Relaxed structures from a DFT study of Ta on Si's site in ZrSiO4 (I41/amd)

They can include metastable forms and reference structures, such as a clean host or a free molecule. Learned potentials proposed many of the starting structures, and made any amorphous part.

A periodic cell (O64Si15TaZr16, charge -4, atomic moments summing to 0.7 μB), relaxed in r2SCAN with forces of up to 0.33 eV/Å left:
96
Lattice="6.6226 -6.6226 5.988 6.6226 6.6226 5.988 -6.6226 -6.6226 5.988" pbc="T T T"
O -1.265 -1.845 2.6
O 1.122 -1.44 2.648
Si -0.125 -1.329 3.776
Zr 3.293 1.683 3.815
O 3.235 -2.834 4.137
O 3.306 -0.419 4.215
O -0.144 -2.748 4.763
O 0.634 -0.55 5.102
Zr -0.042 -4.857 5.216
Si 3.305 -1.659 5.26
O 4.442 -4.859 5.596
O -4.561 -5.016 5.671
O -2.127 -4.98 5.686
O 2.041 -4.931 5.652
O 4.585 1.659 5.688
O 2.168 1.715 5.756
O 4.567 -1.649 6.272
O 2.198 -1.834 6.427
Si 3.273 -4.968 6.721
Zr 0.073 -1.659 6.734
Zr 6.632 -1.626 6.676
Zr 6.564 4.98 6.722
Si -3.358 -4.96 6.752
Si 3.384 1.642 6.78
O 6.246 -6.238 6.942
O 6.654 -3.644 6.958
O -0.01 -6.163 7.138
O -0.018 -3.75 7.135
O 6.587 0.434 7.2
O 6.597 2.89 7.152
O 3.287 -6.266 7.677
O -3.379 -6.163 7.837
O 3.296 -3.759 7.787
O -3.345 -3.712 7.777
O 3.349 0.402 7.829
O 3.336 2.847 7.864
Zr 3.314 -8.294 8.221
Zr -3.397 -8.24 8.247
Si 0.012 -4.962 8.241
Si 6.589 1.686 8.219
Zr 3.344 -1.722 8.263
Ta 6.335 -4.921 8.38
O 1.177 -8.262 8.602
O -1.282 -8.201 8.646
O 5.421 -1.628 8.648
O -1.244 -1.696 8.666
O 1.229 -1.71 8.662
O 7.857 -1.637 8.668
O -1.258 -4.951 9.258
O 1.207 -4.943 9.314
O 5.378 1.67 9.31
O 7.814 1.727 9.289
O 7.894 -4.837 9.517
Zr 3.892 -5.034 9.585
Si -0.032 -8.236 9.676
O 5.672 -6.406 9.748
Si -0.004 -1.671 9.707
Si 6.628 -1.613 9.736
Zr 3.285 1.635 9.75
Zr 9.903 1.689 9.719
O 3.218 -7.115 10.086
O 9.926 -2.841 10.12
O 3.268 -9.545 10.207
O 3.379 -2.894 10.154
O 3.277 -0.45 10.174
O 9.912 -0.404 10.17
O -0.018 -9.468 10.697
O 0.028 -0.427 10.712
O 0 -7.038 10.772
O -0.023 -2.87 10.794
O 6.609 -0.352 10.766
O 6.631 -2.777 10.858
Zr -0.049 -11.576 11.217
Si 3.309 -8.266 11.204
Zr 6.663 -5.052 11.23
Zr 0.077 -4.949 11.188
Si 3.297 -1.689 11.225
Si 9.899 -1.649 11.21
O 4.535 -4.968 11.697
O 1.988 -4.97 11.821
O 2.108 -8.237 12.298
O 4.54 -8.198 12.267
O 2.068 -1.686 12.293
O 8.688 -1.671 12.276
O 11.119 -1.734 12.251
O 4.493 -1.612 12.315
Si 3.295 -4.947 12.719
Zr 6.6 -1.636 12.702
O 6.592 -3.726 13.187
O 6.549 -6.237 13.279
O 3.32 -6.155 13.827
O 3.316 -3.718 13.803
Zr 3.318 -8.255 14.202
Si 6.595 -4.95 14.235
O 7.835 -4.955 15.288
O 5.373 -4.922 15.307

A periodic cell (O64Si15TaZr16, charge +1), relaxed in HSE06:
96
Lattice="6.6226 -6.6226 5.988 6.6226 6.6226 5.988 -6.6226 -6.6226 5.988" pbc="T T T"
O -1.213 -1.634 2.661
O 1.213 -1.632 2.661
Si 0 -1.651 3.74
Zr 3.4 1.655 3.795
O 3.318 -2.871 4.167
O 3.329 -0.435 4.169
O 0 -2.865 4.816
O -0.001 -0.416 4.804
Zr 0 -4.968 5.24
Si 3.315 -1.653 5.24
O -4.553 -4.969 5.677
O -2.103 -4.967 5.663
O 2.103 -4.968 5.663
O 4.553 -4.967 5.677
O 2.11 1.655 5.729
O 4.549 1.655 5.684
O 2.097 -1.649 6.312
O 4.533 -1.64 6.311
Si -3.317 -4.968 6.74
Si 3.317 -4.968 6.74
Zr 0 -1.674 6.724
Zr 6.623 -1.568 6.686
Zr 6.623 4.878 6.686
Si 3.334 1.655 6.774
O 6.621 -6.3 7.01
O 6.624 -3.635 7.012
O 0 -6.179 7.142
O 0 -3.757 7.141
O 6.623 0.454 7.165
O 6.623 2.857 7.166
O -3.333 -6.181 7.818
O 3.335 -6.181 7.818
O -3.335 -3.755 7.819
O 3.334 -3.755 7.819
O 3.345 0.437 7.841
O 3.345 2.872 7.841
Zr -3.314 -8.276 8.234
Zr 3.315 -8.276 8.234
Si 0 -4.968 8.215
Ta 6.623 -4.968 8.234
Zr 3.315 -1.66 8.234
Si 6.623 1.655 8.253
O -1.217 -8.246 8.627
O 1.218 -8.245 8.627
O -1.217 -1.691 8.627
O 1.218 -1.691 8.627
O 5.41 -1.679 8.649
O 7.836 -1.678 8.649
O -1.202 -4.967 9.303
O 1.202 -4.968 9.303
O 5.412 1.655 9.326
O 7.834 1.654 9.327
O 5.29 -4.968 9.458
O 7.955 -4.972 9.457
Si 0 -8.257 9.694
Si 0 -1.679 9.694
Si 6.623 -1.662 9.727
Zr 3.329 1.655 9.744
Zr 9.917 1.655 9.744
Zr 3.224 -4.968 9.782
O 3.305 -9.493 10.155
O 3.295 -7.057 10.157
O 3.295 -2.878 10.157
O 9.95 -2.878 10.157
O 3.305 -0.442 10.155
O 9.942 -0.442 10.156
O 0 -9.481 10.739
O 0 -0.455 10.739
O 0 -7.041 10.784
O 0 -2.894 10.785
O 6.623 -2.899 10.79
O 6.622 -0.449 10.805
Zr 0 -11.59 11.111
Si 3.309 -8.276 11.228
Zr 0 -4.968 11.228
Si 3.309 -1.659 11.228
Si 9.937 -1.659 11.228
Zr 6.623 -4.968 11.345
O 2.074 -4.968 11.671
O 4.513 -4.968 11.718
O 2.09 -8.262 12.299
O 4.526 -8.272 12.301
O 2.09 -1.673 12.299
O 4.526 -1.664 12.301
O 8.72 -1.663 12.301
O 11.156 -1.674 12.299
Zr 6.623 -1.639 12.712
Si 3.289 -4.968 12.762
O 6.623 -6.189 13.16
O 6.623 -3.747 13.16
O 3.277 -6.185 13.829
O 3.277 -3.75 13.829
Zr 3.308 -8.282 14.222
Si 6.623 -4.968 14.222
O 5.402 -4.968 15.283
O 7.844 -4.967 15.284

A periodic cell (O64Si15TaZr16, net moment 1 μB), relaxed in HSE06 with forces of up to 0.31 eV/Å left:
96
Lattice="6.6226 -6.6226 5.988 6.6226 6.6226 5.988 -6.6226 -6.6226 5.988" pbc="T T T"
O -1.199 -1.616 2.638
O 1.224 -1.634 2.679
Si -0.004 -1.65 3.737
Zr 3.347 1.639 3.804
O 3.324 -2.883 4.176
O 3.348 -0.452 4.16
O -0.006 -2.877 4.803
O -0.063 -0.452 4.838
Zr -0.001 -4.971 5.236
Si 3.312 -1.659 5.239
O 4.519 -5.034 5.636
O -4.519 -4.909 5.637
O -2.093 -4.965 5.674
O 2.095 -4.979 5.672
O 4.549 1.649 5.681
O 2.115 1.67 5.759
O 2.087 -1.647 6.3
O 4.521 -1.624 6.316
Si -3.322 -4.968 6.739
Si 3.323 -4.975 6.738
Zr -0.012 -1.676 6.719
Zr 6.613 -1.625 6.672
Zr 6.636 4.927 6.673
Si 3.347 1.658 6.782
O 6.816 -6.27 6.915
O 6.43 -3.672 6.915
O 0.002 -6.18 7.141
O -0.001 -3.762 7.141
O 6.618 0.44 7.164
O 6.628 2.862 7.164
O -3.337 -6.196 7.799
O 3.357 -6.17 7.837
O -3.357 -3.772 7.838
O 3.337 -3.748 7.798
O 3.351 0.438 7.848
O 3.369 2.88 7.843
Zr -3.313 -8.282 8.229
Zr 3.327 -8.268 8.234
Si 0 -4.971 8.223
Ta 6.622 -4.972 8.229
Zr 3.312 -1.661 8.232
Si 6.623 1.651 8.243
O -1.214 -8.242 8.616
O 1.23 -8.224 8.62
O -1.23 -1.719 8.621
O 1.213 -1.7 8.616
O 7.823 -1.705 8.627
O 5.399 -1.687 8.666
O -1.212 -4.976 9.3
O 1.212 -4.967 9.3
O 7.833 1.65 9.323
O 5.412 1.652 9.322
O 7.919 -5.165 9.549
O 5.327 -4.776 9.549
Si 0.007 -8.246 9.68
Si -0.007 -1.697 9.681
Si 6.626 -1.671 9.725
Zr 9.918 1.641 9.743
Zr 3.329 1.663 9.746
Zr 3.277 -4.961 9.794
O 3.325 -9.481 10.139
O 3.275 -2.869 10.148
O 9.921 -0.463 10.139
O 3.313 -7.053 10.164
O 9.933 -2.888 10.163
O 3.299 -0.437 10.164
O 0.019 -9.478 10.703
O -0.019 -0.464 10.704
O -0.002 -7.045 10.783
O 0.002 -2.897 10.783
O 6.687 -2.868 10.827
O 6.63 -0.443 10.791
Zr 0.001 -11.594 11.122
Si 3.308 -8.278 11.226
Zr 0.001 -4.971 11.225
Si 3.311 -1.661 11.226
Si 9.939 -1.664 11.226
Zr 6.622 -4.972 11.337
O 2.074 -4.969 11.67
O 4.508 -4.991 11.748
O 2.082 -8.284 12.287
O 4.51 -8.297 12.312
O 2.102 -1.696 12.303
O 4.536 -1.673 12.287
O 11.163 -1.659 12.288
O 8.737 -1.646 12.313
Zr 6.633 -1.643 12.708
Si 3.276 -4.978 12.771
O 6.621 -6.201 13.168
O 6.625 -3.742 13.168
O 3.253 -6.201 13.831
O 3.272 -3.758 13.836
Zr 3.296 -8.298 14.217
Si 6.623 -4.971 14.219
O 5.396 -4.973 15.274
O 7.85 -4.969 15.274

A periodic cell (O64Si15TaZr16, charge -1), relaxed in HSE06 with forces of up to 0.34 eV/Å left:
96
Lattice="6.6226 -6.6226 5.988 6.6226 6.6226 5.988 -6.6226 -6.6226 5.988" pbc="T T T"
O 1.2 -1.626 2.626
O -1.215 -1.656 2.703
Si 0.028 -1.678 3.754
Zr 3.309 1.683 3.781
O 3.275 -2.842 4.154
O 3.309 -0.42 4.157
O 0.005 -2.934 4.789
O 0.233 -0.562 4.923
Zr -0.003 -5.001 5.232
Si 3.314 -1.634 5.233
O -4.535 -4.992 5.64
O 2.089 -5.01 5.632
O 4.504 -4.87 5.615
O -2.106 -4.98 5.675
O 2.146 1.633 5.735
O 4.571 1.67 5.662
O 2.133 -1.644 6.339
O 4.551 -1.64 6.277
Si -3.339 -4.958 6.737
Si 3.305 -4.927 6.713
Zr 0.035 -1.708 6.729
Zr 6.632 -1.634 6.673
Zr 6.612 4.926 6.676
Si 3.378 1.661 6.764
O 6.417 -6.266 6.932
O 6.707 -3.671 6.966
O 0.002 -6.2 7.139
O 0.013 -3.784 7.134
O 6.636 0.441 7.143
O 6.613 2.869 7.165
O 3.139 -3.694 7.74
O -3.383 -6.157 7.831
O 3.371 -6.168 7.765
O -3.331 -3.733 7.799
O 3.371 0.443 7.832
O 3.355 2.881 7.835
Zr -3.329 -8.258 8.225
Zr 3.317 -8.262 8.237
Si 0.025 -4.989 8.23
Zr 3.325 -1.665 8.218
Si 6.621 1.644 8.226
Ta 6.397 -4.991 8.285
O 1.213 -8.255 8.598
O -1.228 -8.248 8.624
O -1.222 -1.706 8.616
O 1.219 -1.683 8.626
O 5.417 -1.652 8.612
O 7.848 -1.681 8.665
O -1.211 -4.973 9.285
O 1.238 -4.993 9.299
O 5.411 1.63 9.311
O 7.832 1.631 9.303
O 7.838 -4.775 9.522
Si 0.005 -8.253 9.676
O 5.423 -5.653 9.749
Zr 3.484 -4.937 9.66
Si -0.004 -1.68 9.684
Si 6.609 -1.692 9.714
Zr 3.324 1.653 9.737
Zr 9.915 1.673 9.724
O 3.233 -7.077 10.117
O 3.341 -2.851 10.124
O 9.961 -2.858 10.143
O 3.311 -0.433 10.145
O 9.962 -0.43 10.144
O 3.303 -9.504 10.161
O 0.014 -9.481 10.71
O -0.003 -0.449 10.711
O 0.009 -7.055 10.773
O -0.003 -2.882 10.781
O 6.528 -2.899 10.801
O 6.612 -0.47 10.79
Zr -0.009 -11.578 11.15
Si 3.311 -8.262 11.208
Zr 0.054 -4.972 11.194
Si 3.31 -1.652 11.212
Si 9.937 -1.648 11.217
Zr 6.654 -5.037 11.342
O 2.085 -4.933 11.669
O 4.544 -4.825 11.759
O 2.111 -8.255 12.303
O 4.546 -8.246 12.263
O 2.081 -1.655 12.272
O 8.71 -1.657 12.273
O 11.142 -1.684 12.302
O 4.505 -1.631 12.31
Si 3.289 -4.921 12.743
Zr 6.61 -1.666 12.695
O 6.624 -6.207 13.185
O 6.663 -3.746 13.173
O 3.305 -6.161 13.803
O 3.246 -3.723 13.844
Zr 3.31 -8.261 14.205
Si 6.63 -4.969 14.229
O 7.854 -4.977 15.285
O 5.399 -4.948 15.276

A periodic cell (O64Si15TaZr16, charge -2, net moment 1 μB), relaxed in HSE06:
96
Lattice="6.6226 -6.6226 5.988 6.6226 6.6226 5.988 -6.6226 -6.6226 5.988" pbc="T T T"
O 1.126 -0.247 1.893
O -1.19 -1.661 2.684
O 1.305 -2.301 2.94
Si 0.029 -1.786 3.756
Zr 3.321 1.672 3.78
O 3.459 -2.895 4.205
O 3.217 -0.447 4.163
O 0.093 -0.506 4.778
O -0.182 -2.914 4.918
Zr -0.012 -4.989 5.238
Si 3.31 -1.666 5.231
O -2.1 -4.956 5.634
O 4.495 -4.994 5.631
O -4.528 -5.008 5.699
O 2.069 -4.937 5.659
O 4.522 1.637 5.667
O 2.1 1.671 5.739
O 2.093 -1.719 6.306
O 4.514 -1.581 6.314
Si -3.282 -4.956 6.746
Si 3.297 -4.971 6.719
Zr -0.014 -1.67 6.724
Zr 6.613 -1.653 6.682
Zr 6.629 5.134 6.7
Si 3.331 1.657 6.767
O 6.608 -3.702 6.992
O -0.001 -6.17 7.143
O 6.565 2.858 7.117
O -0.006 -3.748 7.187
O 6.634 0.436 7.158
O 3.282 -6.187 7.795
O -3.105 -6.135 7.834
O 3.347 -3.756 7.79
O -3.31 -3.714 7.791
O 3.333 0.435 7.831
O 3.346 2.876 7.835
Ta 6.655 -5.334 8.007
Zr 3.32 -8.273 8.223
Zr -3.514 -8.208 8.229
Si 0.004 -4.969 8.244
Zr 3.314 -1.666 8.217
Si 6.615 1.67 8.216
O -1.257 -8.219 8.609
O 1.199 -8.241 8.622
O 1.22 -1.654 8.636
O 5.403 -1.671 8.633
O -1.219 -1.623 8.634
O 7.836 -1.681 8.651
O 1.237 -4.974 9.293
O -1.191 -4.943 9.332
O 5.397 1.648 9.3
O 7.816 1.611 9.317
O 5.341 -5.091 9.382
O 7.94 -4.861 9.456
Si -0.042 -8.206 9.675
Si -0.001 -1.65 9.711
Si 6.612 -1.68 9.714
Zr 3.309 1.643 9.742
Zr 9.921 1.69 9.708
Zr 3.308 -4.977 9.75
O 3.291 -7.075 10.138
O 3.348 -2.884 10.106
O 3.296 -0.458 10.143
O 9.905 -0.424 10.145
O 3.293 -9.502 10.162
O 9.965 -2.848 10.154
O -0.025 -9.417 10.735
O -0.013 -2.878 10.749
O -0.011 -7.008 10.774
O 6.579 -2.885 10.797
O 6.604 -0.458 10.788
O 0.015 -0.432 10.78
Zr -0.033 -11.523 11.138
Si 3.299 -8.277 11.223
Zr 6.654 -4.985 11.193
Zr 0.002 -4.92 11.241
Si 3.324 -1.689 11.204
Si 9.914 -1.634 11.228
O 2.105 -4.947 11.647
O 4.533 -4.974 11.675
O 2.105 -1.79 12.245
O 2.083 -8.263 12.29
O 4.506 -8.232 12.306
O 8.688 -1.668 12.287
O 4.528 -1.648 12.268
O 11.108 -1.621 12.318
Si 3.314 -4.945 12.735
Zr 6.574 -1.661 12.72
O 6.64 -6.195 13.103
O 6.618 -3.751 13.129
O 3.27 -6.176 13.794
O 3.329 -3.74 13.813
Zr 3.297 -8.261 14.222
Si 6.625 -4.98 14.181
O 5.386 -5.016 15.221
O 7.861 -4.975 15.236

A periodic cell (O64Si15TaZr16, charge -4, net moment 1 μB), relaxed in HSE06 with forces of up to 0.15 eV/Å left:
96
Lattice="6.6226 -6.6226 5.988 6.6226 6.6226 5.988 -6.6226 -6.6226 5.988" pbc="T T T"
O 1.235 -1.635 2.692
O -1.232 -2.313 2.892
Si 0.007 -1.775 3.749
Zr 3.319 1.637 3.799
O 3.369 -2.879 4.175
O 3.365 -0.454 4.17
O -0.112 -0.514 4.787
O 0.235 -2.895 4.902
Zr -0.074 -4.979 5.189
Si 3.341 -1.66 5.239
O -1.957 -4.871 5.442
O -4.434 -4.906 5.473
O 2.135 -4.95 5.621
O 4.55 -5.041 5.676
O 2.137 1.66 5.733
O 4.569 1.676 5.672
O 2.131 -1.606 6.314
O 4.554 -1.615 6.301
Si 3.307 -4.949 6.727
Zr 0.025 -1.678 6.711
Zr 6.635 -1.656 6.656
Zr 6.644 5.151 6.708
Si 3.366 1.685 6.775
O 6.445 -3.639 6.968
O 0.003 -6.168 7.138
Si -4.304 -5.114 7.086
O 6.707 0.436 7.093
O 6.772 2.869 7.066
O 0.017 -3.721 7.189
O -3.303 -6.224 7.832
O 3.155 -6.121 7.834
O 3.343 -3.701 7.771
O 3.397 0.437 7.804
O 3.363 2.91 7.815
O 5.55 -6.872 7.887
O -3.527 -3.807 7.857
Ta 6.638 -5.301 7.964
Si 6.727 1.669 8.147
Zr -3.285 -8.259 8.222
Zr 3.558 -8.205 8.234
Si -0.009 -4.958 8.22
Zr 3.34 -1.616 8.237
O -1.172 -8.238 8.604
O 1.287 -8.191 8.589
O -1.214 -1.661 8.631
O 7.845 -1.682 8.612
O 1.231 -1.61 8.623
O 5.416 -1.646 8.66
O 5.499 1.579 9.173
O -1.229 -4.957 9.288
O 1.204 -4.936 9.301
O 7.915 1.656 9.251
O 7.873 -5.12 9.527
O 5.339 -4.768 9.494
Si 0.072 -8.193 9.647
Si 6.649 -1.672 9.705
Si 0.013 -1.639 9.698
Zr 9.949 1.629 9.742
Zr 3.365 -4.935 9.756
Zr 3.461 1.715 9.777
O 3.199 -9.445 10.115
O 9.932 -2.891 10.133
O 9.961 -0.473 10.124
O 3.356 -0.434 10.134
O 3.456 -7.043 10.164
O 3.288 -2.843 10.151
O 0.054 -9.405 10.699
O 0.025 -6.999 10.74
O 0.036 -2.872 10.724
O 6.706 -2.859 10.805
O 6.682 -0.457 10.775
O 0.001 -0.422 10.763
Zr 0.068 -11.502 11.101
Si 3.335 -8.285 11.209
Zr 6.614 -4.971 11.204
Zr 0.041 -4.912 11.198
Si 9.953 -1.679 11.206
Si 3.357 -1.627 11.225
O 2.137 -4.987 11.627
O 4.545 -4.967 11.739
O 11.179 -1.764 12.236
O 4.535 -8.375 12.299
O 2.116 -8.241 12.275
O 4.59 -1.678 12.272
O 2.167 -1.613 12.314
O 8.756 -1.633 12.274
Zr 6.7 -1.635 12.702
Si 3.308 -4.986 12.754
O 6.623 -6.198 13.102
O 6.648 -3.733 13.126
O 3.296 -6.222 13.799
O 3.299 -3.758 13.811
Zr 3.31 -8.37 14.191
Si 6.654 -4.973 14.171
O 5.404 -4.974 15.216
O 7.889 -5.001 15.194

A periodic cell (O64Si15TaZr16, charge -5), relaxed in HSE06 with forces of up to 0.15 eV/Å left:
96
Lattice="6.6226 -6.6226 5.988 6.6226 6.6226 5.988 -6.6226 -6.6226 5.988" pbc="T T T"
O 1.245 -1.692 2.715
O -1.263 -2.349 2.982
Si 0.014 -1.791 3.762
Zr 3.306 1.635 3.772
O 3.383 -2.885 4.186
O 3.356 -0.456 4.169
O -0.097 -0.521 4.793
O 0.261 -2.901 4.923
Zr -0.069 -4.98 5.187
Si 3.339 -1.658 5.24
O -1.95 -4.843 5.443
O -4.412 -4.944 5.464
O 2.134 -4.95 5.623
O 4.55 -5.05 5.686
O 2.133 1.664 5.724
O 4.562 1.673 5.662
O 2.132 -1.603 6.315
O 4.546 -1.596 6.302
Si 3.303 -4.947 6.73
Zr 0.027 -1.675 6.712
Zr 6.634 -1.675 6.658
Zr 6.672 5.24 6.714
Si 3.364 1.691 6.766
O 6.397 -3.606 6.986
O 0.001 -6.163 7.135
Si -4.36 -5.173 7.08
O 6.717 0.433 7.093
O 6.759 2.867 7.071
O 0.025 -3.718 7.199
O -3.29 -6.229 7.83
O 3.135 -6.116 7.833
O -3.561 -3.828 7.846
O 3.336 -3.693 7.766
O 3.391 0.447 7.799
O 3.378 2.915 7.805
O 5.493 -6.916 7.945
Ta 6.612 -5.344 7.935
Si 6.73 1.665 8.144
Zr -3.29 -8.259 8.227
Zr 3.598 -8.19 8.234
Si -0.01 -4.956 8.224
Zr 3.346 -1.611 8.234
O -1.173 -8.231 8.601
O 1.286 -8.173 8.576
O -1.212 -1.658 8.626
O 7.847 -1.679 8.621
O 1.234 -1.599 8.616
O 5.408 -1.627 8.677
O 5.506 1.554 9.173
O -1.235 -4.95 9.28
O 1.203 -4.941 9.302
O 7.919 1.656 9.253
O 7.866 -5.113 9.496
O 5.323 -4.786 9.499
Si 0.075 -8.169 9.639
Si 6.649 -1.672 9.707
Si 0.016 -1.631 9.695
Zr 9.961 1.622 9.744
Zr 3.369 -4.936 9.758
Zr 3.463 1.725 9.776
O 3.154 -9.45 10.116
O 9.944 -2.893 10.128
O 9.962 -0.475 10.118
O 3.363 -0.431 10.131
O 3.448 -7.046 10.176
O 3.291 -2.838 10.15
O 0.058 -9.378 10.689
O 0.022 -6.975 10.725
O 0.057 -2.874 10.7
O 0.009 -0.404 10.743
O 6.699 -2.865 10.799
O 6.691 -0.458 10.778
Zr 0.084 -11.463 11.135
Si 3.33 -8.296 11.207
Zr 6.614 -4.978 11.177
Zr 0.036 -4.895 11.207
Si 9.961 -1.679 11.201
Si 3.373 -1.623 11.222
O 2.139 -4.98 11.631
O 4.549 -4.965 11.75
O 11.186 -1.746 12.228
O 4.537 -8.389 12.292
O 2.122 -8.242 12.281
O 4.608 -1.679 12.263
O 2.193 -1.62 12.319
O 8.754 -1.643 12.256
Zr 6.708 -1.638 12.701
Si 3.309 -4.991 12.759
O 6.624 -6.192 13.101
O 6.649 -3.734 13.12
O 3.296 -6.229 13.797
O 3.304 -3.764 13.816
Zr 3.303 -8.399 14.184
Si 6.659 -4.967 14.175
O 5.402 -4.966 15.21
O 7.903 -4.988 15.183

A periodic cell (O64Si15TaZr16, charge -3, net moment 2 μB), relaxed in HSE06 with forces of up to 0.23 eV/Å left:
96
Lattice="6.6226 -6.6226 5.988 6.6226 6.6226 5.988 -6.6226 -6.6226 5.988" pbc="T T T"
O -1.231 -1.663 2.682
O 1.198 -1.686 2.657
Zr 2.867 1.753 3.658
Si -0.006 -1.687 3.753
O 3.332 -2.845 4.178
O 3.267 -0.412 4.17
O 0.015 -2.939 4.794
O -0.005 -0.52 4.876
Zr 0.037 -5.067 5.215
Si 3.327 -1.618 5.244
O -4.456 -5.043 5.595
O -2.05 -4.987 5.657
O 2.119 -4.949 5.677
O 4.545 -4.903 5.676
O 2.085 1.653 5.711
O 4.583 1.671 5.774
O 2.132 -1.678 6.337
O 4.551 -1.637 6.319
Si -3.283 -4.955 6.715
Zr 0.024 -1.674 6.716
Zr 6.681 -1.668 6.727
Si 3.323 1.641 6.747
Zr 6.613 4.951 6.682
Si 3.339 -4.965 6.755
O 6.949 -3.71 6.942
O 6.571 -6.269 6.954
O 0.006 -6.176 7.127
O 0.007 -3.766 7.139
O 6.616 0.435 7.145
O 6.628 2.873 7.185
O -3.335 -3.685 7.715
O -3.355 -6.152 7.796
O 3.326 -6.204 7.793
O 3.322 0.416 7.826
O 3.303 2.848 7.848
O 3.353 -3.772 7.853
Zr 3.304 -8.29 8.222
Si -0.03 -4.968 8.237
Si 6.639 1.633 8.223
Zr -3.346 -8.205 8.265
Zr 3.394 -1.689 8.251
Ta 6.894 -5.008 8.419
O 5.509 -1.875 8.634
O -1.179 -1.666 8.6
O 1.271 -1.717 8.646
O 7.886 -1.477 8.586
O -1.229 -8.227 8.659
O 1.235 -8.231 8.656
O -1.238 -4.984 9.299
O 1.218 -4.981 9.284
O 5.428 1.595 9.31
O 7.854 1.646 9.309
O 5.341 -5.099 9.516
Si 0.003 -8.256 9.709
O 7.6 -3.557 9.724
Si 0.025 -1.692 9.682
Zr 3.334 1.632 9.726
Zr 3.295 -4.984 9.804
Si 6.753 -1.984 9.764
Zr 9.951 1.69 9.75
O 3.309 -7.079 10.127
O 10.033 -2.791 10.098
O 3.383 -0.471 10.126
O 3.329 -9.513 10.162
O 3.317 -2.883 10.202
O 9.97 -0.376 10.198
O -0.01 -9.498 10.722
O 0.006 -0.462 10.711
O 0.009 -7.061 10.8
O -0.012 -2.888 10.783
O 6.767 -0.569 10.767
O 6.041 -2.779 11.096
Zr 0.034 -11.598 11.218
Si 3.34 -8.277 11.213
Zr -0.09 -4.983 11.193
Si 3.314 -1.645 11.25
Si 9.941 -1.637 11.217
Zr 6.575 -4.879 11.277
O 2.035 -4.962 11.674
O 4.45 -5.002 11.731
O 4.546 -8.265 12.287
O 2.125 -8.209 12.264
O 2.053 -1.654 12.266
O 8.713 -1.723 12.278
O 11.135 -1.669 12.316
O 4.425 -1.482 12.415
Zr 6.555 -1.646 12.726
Si 3.236 -4.941 12.767
O 6.631 -6.193 13.182
O 6.689 -3.707 13.27
O 3.287 -6.145 13.849
O 3.269 -3.709 13.822
Zr 3.308 -8.241 14.206
Si 6.641 -4.98 14.247
O 5.406 -4.967 15.302
O 7.864 -5.016 15.313

A periodic cell (O64Si15TaZr16, charge -3), relaxed in HSE06 with forces of up to 0.12 eV/Å left:
96
Lattice="6.6226 -6.6226 5.988 6.6226 6.6226 5.988 -6.6226 -6.6226 5.988" pbc="T T T"
O -1.227 -1.668 2.674
O 1.199 -1.667 2.674
Zr 2.719 1.717 3.594
Si -0.012 -1.705 3.759
O 3.346 -2.857 4.189
O 3.228 -0.42 4.161
O 0.01 -2.957 4.792
O -0.027 -0.542 4.881
Zr 0.037 -5.068 5.229
Si 3.313 -1.618 5.241
O -4.476 -5.019 5.599
O -2.063 -4.995 5.65
O 2.142 -4.955 5.681
O 4.58 -4.937 5.683
O 2.09 1.681 5.696
O 4.625 1.676 5.825
O 2.124 -1.686 6.341
O 4.545 -1.615 6.309
Si -3.293 -4.963 6.719
Zr 0.014 -1.669 6.72
Zr 6.668 -1.612 6.733
Si 3.324 1.651 6.734
Zr 6.62 4.905 6.691
Si 3.363 -4.97 6.757
O 6.709 -6.304 7.001
O 6.862 -3.656 6.979
O 0.014 -6.175 7.133
O 0.018 -3.765 7.14
O 6.631 0.448 7.152
O 6.656 2.881 7.206
O -3.32 -3.684 7.701
O -3.311 -6.177 7.785
O 3.355 -6.207 7.796
O 3.38 -3.767 7.844
O 3.304 0.423 7.821
O 3.3 2.853 7.849
Zr 3.305 -8.29 8.219
Si -0.007 -4.965 8.241
Zr 3.383 -1.68 8.247
Si 6.648 1.636 8.236
Zr -3.34 -8.217 8.267
Ta 6.85 -4.991 8.336
O 5.49 -1.837 8.642
O -1.187 -1.667 8.612
O 7.874 -1.454 8.591
O -1.225 -8.23 8.669
O 1.242 -8.222 8.662
O 1.264 -1.704 8.657
O -1.191 -4.98 9.319
O 1.256 -4.98 9.271
O 5.429 1.597 9.309
O 7.86 1.644 9.321
O 5.355 -5.102 9.526
Si 0.011 -8.259 9.71
O 7.527 -3.56 9.672
Si 0.017 -1.679 9.691
Zr 3.338 1.636 9.721
Zr 3.305 -4.982 9.811
Si 6.736 -1.954 9.762
Zr 9.952 1.673 9.752
O 3.314 -7.081 10.133
O 9.979 -2.816 10.092
O 3.366 -0.466 10.134
O 3.328 -9.511 10.161
O 3.318 -2.879 10.195
O 9.981 -0.393 10.198
O 0.01 -9.504 10.723
O -0.011 -0.452 10.729
O 0.013 -7.067 10.806
O -0.001 -2.878 10.789
O 6.766 -0.549 10.767
O 6.049 -2.754 11.097
Zr 0.042 -11.59 11.179
Si 3.335 -8.279 11.217
Zr -0.095 -4.98 11.18
Zr 6.588 -4.885 11.23
Si 9.938 -1.659 11.212
Si 3.314 -1.648 11.251
O 2.03 -4.963 11.677
O 4.444 -4.996 11.727
O 4.538 -8.272 12.295
O 2.113 -8.216 12.262
O 2.053 -1.674 12.268
O 8.719 -1.715 12.286
O 11.147 -1.683 12.301
O 4.425 -1.5 12.418
Zr 6.558 -1.648 12.726
Si 3.236 -4.947 12.766
O 6.634 -6.198 13.179
O 6.694 -3.694 13.275
O 3.289 -6.154 13.849
O 3.265 -3.721 13.832
Zr 3.299 -8.262 14.216
Si 6.643 -4.977 14.227
O 5.416 -4.968 15.299
O 7.858 -5.016 15.31
